First-principles data

MgZrIrMn (F-43m) by r²SCAN => total magnetic moment per atom 1.00 μB per atom
GdRh2In (I4/mmm) by HSE => total magnetic moment per atom 1.77 μB per atom
TiVMo2O6 (R3, #146), +1.2% biaxial strain in the (0001) plane by GGA-PBEsol (remark: doubtful: it relaxed to a cell whose proportions differ from the given one's by over 8%) => total magnetic moment per atom 0.09 μB per atom
Mn2CoGa (F-43m, #216), +1.6% biaxial strain in the (111) plane by MS-PBEl => total magnetic moment per atom 2.00 μB per atom [experimental value: unstrained Mn2CoGa (F-43m): saturation moment per atom = 0.5125 μB (polycrystal, 5 K, SQUID VSM magnetisation)]
CoPd7 (I4/mmm, #139) by WC => total magnetic moment per atom 0.53 μB per atom
ZrVBr6 (P-31m), at 4.5 GPa by rVV10 => total magnetic moment per atom 0.00 μB per atom
ErFe2Si2 (I4/mmm, #139), +2% biaxial strain in the (001) plane by HSE => total magnetic moment per atom 0.98 μB per atom
CoCu5 (P4/mmm, #123) by HSE => total magnetic moment per atom 0.38 μB per atom
hcp Co, +4.5% shear strain between [1-100] and [0001] by rMS-RPBEl (remark: doubtful: the cells may differ in a second way, such as a distortion that only some of them made, so their differences needn't come from the stated change) => total magnetic moment per atom 1.69 μB per atom [experimental value: unstrained Co (P63/mmc): saturation moment per atom = 1.72 μB (from saturation magnetisation)]
ZrVSe4 (C2/m) by HSE => total magnetic moment per atom 0.19 μB per atom
CuAgCoBr4 (I-4, #82) by SOGGA => total magnetic moment per atom 0.43 μB per atom
WMnO4 (Cmmm, #65) by MGGAC => total magnetic moment per atom 0.00 μB per atom